First-principles data

Ba3Au2Hg2Sb4 (space group P-3m1)
functional: PET-OMAD-S (machine-learned potential)
volume: 31 Å³ per atom

monoclinic Y2O3 (space group C2/m), at 10 GPa
functional: GGA-PBEsol
volume: 13 Å³ per atom
experiment: Y2O3 (Ia-3) at ambient pressure: volume = 14.87 Å³/atom (diffraction)

K2Ta2Se3S (space group P3m1)
functional: MS-B86bl
volume: 22 Å³ per atom

Sc4RhPt2Pd (space group R-3m)
functional: r²SCAN
volume: 18 Å³ per atom

In2Ga3P4As (space group Cm), under uniaxial strain of -1% in the [100] direction
functional: HSE
volume: 23 Å³ per atom

Hf3Pd4Si4 (space group Immm)
functional: r²SCAN
volume: 16 Å³ per atom

Pt2CuZn (space group Fm-3m)
functional: TM
volume: 14 Å³ per atom

RuIrO4 (space group Pmn2_1), (001) plane strained biaxially by +2.4%
functional: MS1
volume: 11 Å³ per atom

Rh6AgCu (space group C2/m)
functional: SevenNet-0 (machine-learned potential)
volume: 14 Å³ per atom

La3Rh2ZnGa2 (space group Cm)
functional: PET-OMat-S (machine-learned potential)
volume: 24 Å³ per atom

Zn4SSe3 (space group Amm2), under uniaxial strain of -1% in the [010] direction
functional: r²SCAN
volume: 22 Å³ per atom

NbSn3Se6Te2 (space group P3m1)
functional: rev-vdW-DF2
volume: 26 Å³ per atom